DFT results

ordered Sc<sub>0.5</sub>Al<sub>0.5</sub>N (#166), +1% biaxial strain in the (11-20) plane
functional: DFT-PBE
remark: doubtful
mean electron effective mass: 0.38 m_e

Ca3AlN3 (P4/mmm)
functional: DFT-r2SCAN
density of states within about 0.2 eV of the Fermi level: 0.307 states/eV per atom

NiAs-type MgS (P63/mmc)
functional: AM05
energy relative to the rocksalt structure: 26.51 meV/atom

Al<sub>2</sub>LuO<sub>6</sub>Y (#44)
functional: DFT-r2SCAN
volume: 10 Å³/atom

SSeTa (#187)
functional: DFT (LDA)
remark: doubtful
density of states within about 0.4 eV of the Fermi level: 0.638 states/eV per atom

CaH<sub>4</sub>Rb<sub>2</sub> (#139), -1% biaxial strain in the (110) plane
functional: WC
lowest optical phonon at the zone centre (negative if imaginary): 59.12 cm⁻¹

ordered Cd<sub>0.5</sub>Zn<sub>0.5</sub>S (#156), -2.4% biaxial strain in the (10-10) plane
functional: Stillinger-Weber (force field)
energy relative to the unstrained cell: 12.56 meV/atom
mean in-plane stress, positive in tension: -3.873 GPa

In3AlGaAs5 (Cm), -0.5% uniaxial strain along [010]
functional: HSE06@PBE
computed band gap: 0.8 eV

Ni<sub>2</sub>SSc<sub>2</sub>Sn (#160), +2% biaxial strain in the (0001) plane, other dimensions held
functional: PET-OMat-S (machine-learned potential)
energy relative to the unstrained cell: 9.513 meV/atom
mean in-plane stress, positive in tension: 4.072 GPa

ordered Ga<sub>0.5</sub>Al<sub>0.5</sub> (#166), -1% biaxial strain in the (0001) plane
functional: rSCAN
density of states within about 0.2 eV of the Fermi level: 0.372 states/eV per atom
mean Fermi velocity: 14.94 10⁵ m/s

wurtzite CdSe (P63mc)
functional: Stillinger-Weber (force field)
volume: 28 Å³/atom
measured: volume = 28.05 Å³/atom (diffraction)

AsB<sub>2</sub>N (#160), on the lattice of B2NP
functional: DFT-PBE
mean distance to the nearest neighbour: 1.671 Å
mean distance from the As site to its 4 nearest neighbours: 1.917 Å

GaN, isolated sheet
functional: GFN1-xTB (tight binding)
remark: without LO-TO splitting
highest zone-center phonon frequency: 542 cm-1

fcc Ni
functional: DFT (LDA)
volume: 10 Å³/atom
measured: volume = 10.94 Å³/atom (diffraction)

LaMg<sub>2</sub> (#194)
functional: DFT-PBEsol
computed band gap: 0.0 eV
measured: LaMg2 (C15, Fd-3m): band gap = 0 eV (a metal, no gap)

CaO<sub>6</sub>PbTi<sub>2</sub> (#99), at 5 GPa
functional: MACE-MPA-0 (machine-learned potential)
volume: 12 Å³/atom

TeZn (#180)
functional: MACE-MPA-0+D3(BJ) (machine-learned potential)
volume: 25 Å³/atom
measured: TeZn (F-43m): volume = 28.22 Å³/atom (diffraction)

Ga2Al2N3Sb (Pm), -0.75% biaxial strain in the (001) plane
functional: DFT (LDA)
volume: 14 Å³/atom

Pd2Co2GeSi (P-6m2), on the lattice of Pd2Ir2GeSi
functional: DFT-PBEsol
density of states within about 0.2 eV of the Fermi level: 0.876 states/eV per atom
spin polarisation near the Fermi level: -48.10 %
largest spin moment on one atom: 1.186 μB

Mg<sub>4</sub>S<sub>9</sub>Ta<sub>2</sub> (#165)
functional: DFT-PBE
computed band gap: 1.0 eV

AlAsInP (#156)
functional: DFT-PBE
formation energy: -0.4 eV/atom

AlGa<sub>3</sub>In<sub>2</sub>N<sub>6</sub> (#156), +1.6% biaxial strain in the (11-20) plane
functional: DFT-PBE
volume: 13 Å³/atom

AgCu5Al2 (R-3m)
functional: DFT-PBE
density of states within about 0.2 eV of the Fermi level: 0.269 states/eV per atom

ordered InSe<sub>0.75</sub>S<sub>0.25</sub> (#164), P-3m1 order with 17% unlike pairs
functional: PBEsol+D3(BJ)
remark: doubtful: it includes the strain energy of another functional's geometry
energy relative to the P3m1 order: -0.011 meV/atom